Calculated properties

Formula  Symmetry  experiment  Functional  Remark  Result
SrZrSe3  Pnma  -  HSE  -  computed minimum direct band gap 0.83 eV; computed SOC-corrected band gap 0.78 eV
MgB4  Pnma  density 2.495 g/cm³ (pycnometry)  HSE  -  computed minimum direct band gap 1.16 eV; calculated density 2.54 g/cm³; energy relative to competing phases -13 meV per atom
GdTeI  Pmmn  -  HSE  -  computed minimum direct band gap 2.15 eV
CoNb2O6  P42/mnm  CoNb2O6 (Pbcn): density 5.56 g/cm³  HSE  -  computed minimum direct band gap 3.23 eV; calculated density 5.53 g/cm³; energy relative to competing phases 21 meV per atom
KBiW2O8  C2/c  -  HSE  -  computed minimum direct band gap 3.98 eV; computed SOC-corrected band gap 3.56 eV
MgRh2S4  Fd-3m  -  HSE  -  computed minimum direct band gap 2.25 eV; computed SOC-corrected band gap 2.16 eV
Ca2PCl  R-3m  -  r²SCAN  -  computed minimum direct band gap 2.12 eV
cubic perovskite CsMgF3  -  -  HSE  -  computed minimum direct band gap 9.09 eV
Ca5Ge2N6  C2/c  -  HSE  -  computed minimum direct band gap 3.36 eV; computed SOC-corrected band gap 3.19 eV; calculated density 3.64 g/cm³; energy relative to competing phases 14 meV per atom
HoMoO4Cl  C2/m  -  HSE  4f levels left out  computed minimum direct band gap 4.14 eV; computed SOC-corrected band gap 3.76 eV
Ga4As3P  P-43m  Ga4As3P (alloy, F-43m): band gap 1.72 eV (film, photoluminescence)  HSE  -  computed minimum direct band gap 1.76 eV
LiSrBS3  Pnma  -  HSE  -  computed minimum direct band gap 3.46 eV; computed SOC-corrected band gap 3.42 eV